LaNiRuSn2 in P4/nmm, no. 129 | r2SCAN meta-GGA | volume per atom: 21.0 Å³/atom
NbS8WZr2 in Imm2, no. 44 | HSE06+D3(BJ) | volume per atom: 19.3 Å³/atom
C7H5P in Pc, no. 7 | r²SCAN+D3(BJ)-ATM | volume per atom: 12.1 Å³/atom
B8NbV7 in C2, no. 5, (001) biaxial strain, ε = +1% | r2SCAN meta-GGA | volume per atom: 9.5 Å³/atom
CdLi2Se2SiTe2 in Fmm2, no. 42 | r²SCAN50 | volume per atom: 26.4 Å³/atom
SrTiIrGa in F-43m | r2SCAN meta-GGA | volume per atom: 18.0 Å³/atom
Cu4Cd2SnSiS2Se6 in Cm, +1% uniaxial strain along [001] | DFT (PBEsol) | volume per atom: 22.2 Å³/atom
Ti4Ru6Bi2SbAs in Cm, -3% biaxial strain in the (001) plane | PET-MAD-S 1.6 (machine-learned potential) | volume per atom: 16.4 Å³/atom
RuV7 in I4/mmm, no. 139 | r²SCAN+rVV10 | volume per atom: 13.1 Å³/atom
CoIr2Pd2 in I4/mmm, no. 139 | MACE-MPA-0 (machine-learned potential) | volume per atom: 14.1 Å³/atom
Cu5La in F-43m, no. 216 | vdW-DF-cx | volume per atom: 15.0 Å³/atom
CsGaSe3 in Cc, no. 9 | DFT (PBEsol) | volume per atom: 32.5 Å³/atom; vs experiment: CsGaSe3 (P21/c): volume = 32.34 Å³/atom (diffraction)
ScInO3 in Pmn21 | DFT (PBEsol) | volume per atom: 11.0 Å³/atom
rubidium lead trichloride (RbPbCl3) in R-3, no. 148, (11-20) biaxial strain, ε = -0.8% | SevenNet-0+D3(BJ) (machine-learned potential) | volume per atom: 34.5 Å³/atom
Ca2YSe3 in P-3m1 | DFT (PBEsol) | volume per atom: 24.3 Å³/atom
zinc aluminum telluride (ZnAl2Te4) in P-42m, no. 111 | mBEEF | volume per atom: 31.1 Å³/atom
InNiPd3Sn in P3m1, no. 156 | r2SCAN meta-GGA | volume per atom: 16.1 Å³/atom
Nb3S8V in P-6m2, no. 187 | r²SCAN+rVV10 | volume per atom: 19.1 Å³/atom
KRhSe2 in R-3m | PET-OMat-S (machine-learned potential) | volume per atom: 23.4 Å³/atom
tilasite (AsCaFMgO4) | r2SCAN meta-GGA | volume per atom: 12.2 Å³/atom; vs experiment: volume = 12.11 Å³/atom (diffraction)
B2 lead monoselenide, at 2 GPa | HSE06 hybrid DFT | volume per atom: 25.5 Å³/atom; vs experiment: PbSe (Fm-3m) at ambient pressure: volume = 28.67 Å³/atom (298 K, diffraction)
CoSi2Ti2 in P4/mbm, no. 127 | DFT (PBEsol) | volume per atom: 13.4 Å³/atom
Al2NbVO8 in Pmma, +2.4% biaxial strain in the (001) plane | HSE06 hybrid DFT | volume per atom: 11.5 Å³/atom
HfIn2Zn12Zr in I4/mmm, no. 139 | rMS-RPBEl | volume per atom: 16.8 Å³/atom
Cu2Cd2SSe3 in Cmmm | PET-MAD-S 1.6 (machine-learned potential) | volume per atom: 19.5 Å³/atom
CrGa2O8Te in Cmmm, no. 65 | DFT (PBEsol) (remark: doubtful: the cell isn't fully relaxed) | volume per atom: 10.3 Å³/atom
Bi2MgO4 in C2/m, no. 12, at 3 GPa | r2SCAN meta-GGA | volume per atom: 13.8 Å³/atom
KLaO6Ti2 in Amm2, no. 38 | SCAN | volume per atom: 11.9 Å³/atom
Sr6AsP2At3 in C2/m, +1% uniaxial strain along [100] | r2SCAN meta-GGA | volume per atom: 36.7 Å³/atom
V3InO7 in P21/m | PBE+U | volume per atom: 12.3 Å³/atom
Al4As5B2Sb in P3m1, no. 156 | DFT-LDA | volume per atom: 20.2 Å³/atom
Ge2BiSe3 in C2/m | r²SCAN+rVV10 | volume per atom: 28.3 Å³/atom